{"compound": "delafossite CuO2Sc", "space_group": "R-3m, No. 166", "system": "Ta atom occupying a Cu lattice site (Ta_Cu), 1 in 7", "method": "PBEsol+SOC", "remark": "doubtful", "computed maximum gap around the Fermi energy [eV]": 0.593, "experimental value": "undoped CuO2Sc (3-layer polytype, R-3m): optical gap 3.88 eV (powder, UV-vis absorption spectra)"}
{"compound": "Cl4SrZn", "space_group": "C2/c, No. 15", "system": "Cd atom occupying a Zn lattice site (Cd_Zn), 1 in 4", "method": "HSE06", "computed maximum gap around the Fermi energy [eV]": 5.840, "computed energy of the lowest unoccupied state relative to the highest occupied state [eV]": 5.840}